DFT results

Crystal & Symmetry & System & Functional & Remark & Result & experiment \\
\hline
orthorhombic NiGe & Pnma & +0.75% biaxial strain in the (001) plane & GGA-PBE & - & lattice constant a 5.439 Å; lattice constant b 3.510 Å; lattice constant c 5.797 Å; density 7.882 g/cm³; mean distance to the nearest neighbour 2.360 Å; shortest distance from Ni to its first shell of neighbours 2.360 Å & NiGe (Pnma): a = 5.381, b = 3.428, c = 5.811 Å (on the paper's own axes) \\
In3P2As & I-4m2 & - & PET-OMat-S (machine-learned potential) & - & energy relative to the C222 order 0.198 meV/atom & - \\
trigonal GeBi$_2$Sb$_2$Te$_7$ & P3m1 & +0.5% equibiaxial strain in (0001) & DFT-LDA & doubtful: the gap is so narrow that the bands may be inverted & hole mass (harmonic mean over directions) 0.047 m_e & - \\
tetragonal PtNiSi$_2$ & P4mm & +3% [100] uniaxial strain, lateral dimensions fixed & DFT-LDA & - & density of states within about 0.2 eV of the Fermi level 0.275 states/eV per atom; mean Fermi velocity 5.526 10⁵ m/s & - \\
WMoS$_2$Se$_2$ & - & isolated sheet & r²SCAN & - & hole mass (harmonic mean over directions) 0.486 m_e & - \\
Au2CdInSn & P-6m2 & - & GGA-PBEsol & - & lattice constant a 4.408 Å; lattice constant c 13.38 Å; density 10.91 g/cm³; mean distance to the nearest neighbour 2.790 Å & - \\
tetragonal Ta$_3$WMo$_4$N$_4$ & P4mm & -1.5% equibiaxial strain in (001) & DFT-LDA & - & density of states within about 0.4 eV of the Fermi level 0.290 states/eV per atom & - \\
tetragonal NaPtGe$_3$ & I4mm & - & GGA-PBEsol & - & density 7.367 g/cm³; mean distance to the nearest neighbour 2.626 Å; lattice constant a 4.350 Å; lattice constant c 10.39 Å; mean distance from the Na site to its 17 nearest neighbours 3.380 Å & - \\
trigonal Hg$_2$ZnSTe$_2$ & P3m1 & - & HSEsol & - & theoretical band gap 0.0 eV & - \\
Fe7Co4Ni3 & P4/mmm & - & EAM (force field) & - & volume 11 Å³ per atom & - \\
Sc2SeTe2 & - & sheet, -1.2% uniaxial strain in its plane, at right angles to a shortest lattice vector & HSE & doubtful & ionization potential 5.6 eV & - \\
monoclinic MgMnOSe & Pm & - & GGA-PBE & - & mean distance from the Se site to its 6 nearest neighbours 2.669 Å & - \\
Ta3WSi2 & C2 & +3.6% shear strain between [001] and [010] & GGA-PBE & - & theoretical band gap 0.0 eV & - \\
orthorhombic BiSbO$_4$ & Cmmm & +0.8% equibiaxial strain in (001) & HSE06@PBE & - & theoretical band gap 1.9 eV & - \\
wurtzite MgO & - & fixed ZnO cell & DFT-LDA & - & theoretical band gap 3.6 eV & unstrained MgO (Fm-3m): band gap = 8.0 eV (probably optical gap) \\
HfZr2SnO8 & Amm2 & - & DFT-LDA & doubtful: it includes the strain energy of another functional's geometry & formation energy -3.4 eV per atom & - \\
dhcp Al & - & at 6 GPa & DFT-LDA & without LO-TO splitting & highest zone-center phonon frequency 369 cm⁻¹ & - \\
HfZr3O8 & P-42m & -3% biaxial strain in the (110) plane, other dimensions held & GGA-PBEsol & without LO-TO splitting & highest zone-center phonon frequency 739 cm⁻¹ & - \\
monoclinic AgInCuSn & Pm & -1.2% equibiaxial strain in (001) & GGA-PBEsol & - & density of states within about 0.2 eV of the Fermi level 0.340 states/eV per atom; energy relative to the unstrained cell 1.977 meV/atom & - \\
orthorhombic SnC$_2$O$_6$ & C222 & - & GGA-PBE & - & mean electron effective mass 0.70 electron masses & - \\
BiSbGa$_2$Te$_6$ & - & isolated sheet, biaxial strain ε$_∥$ = +6% & HSE06@PBE & - & theoretical band gap 0.8 eV & - \\
trigonal Ge$_7$C & P3m1 & - & GFN1-xTB (tight binding) & - & lowest optical phonon at the zone centre (negative if imaginary) 39.05 cm⁻¹ & - \\
SnGe3Se2Te2 & C2/m & - & MACE-MPA-0 (machine-learned potential) & - & volume 26 Å³ per atom & - \\
monoclinic PbCd$_5$S$_2$Se$_4$ & Cm & ε_[010] = -0.75%, uniaxial & r²SCAN & doubtful & hole mass (harmonic mean over directions) 1.123 m_e & - \\
monoclinic WMo$_3$ & P2/m & +0.75% equibiaxial strain in (001) & SevenNet-l3i5 (machine-learned potential) & - & volume 16 Å³ per atom & - \\
HgZnTe2 & R3m & +1.2% biaxial strain in the (0001) plane & GGA-PBE & doubtful: so small a gap may close between the k-points & theoretical band gap 0.0 eV & - \\
trigonal LiGaS$_2$ & P$\bar{3}$m1 & (0001) plane strained biaxially by +3%, remaining dimensions unchanged & HSE & - & theoretical band gap 2.4 eV & unstrained LiGaS2 (Pna21): band gap = 4.15 eV \\
tetragonal PbRuO$_3$ & I4/mcm & - & GGA-PBEsol & - & volume 12 Å³ per atom & - \\
HfZrTi2Si4 & Pm & -0.5% biaxial strain in the (001) plane & GGA-PBE & - & longest distance from Hf to its first shell of neighbours 2.842 Å; strain normal to the (001) plane 0.441 % & - \\
rhombohedral Ti$_4$WC$_5$ & R$\bar{3}$m & ε_[0001] = -1%, uniaxial & GFN1-xTB (tight binding) & - & energy relative to the unstrained cell 0.954 meV/atom; uniaxial stress, positive in tension -3.376 GPa & - \\
trigonal TiSnSi$_2$O$_8$ & P3 & at 4 GPa & r²SCAN & - & volume 17 Å³ per atom & - \\
orthorhombic BaI$_2$ & Pnma & +4.5% equibiaxial strain in (001) & GGA-PBEsol & without LO-TO splitting & highest zone-center phonon frequency 118 cm⁻¹ & - \\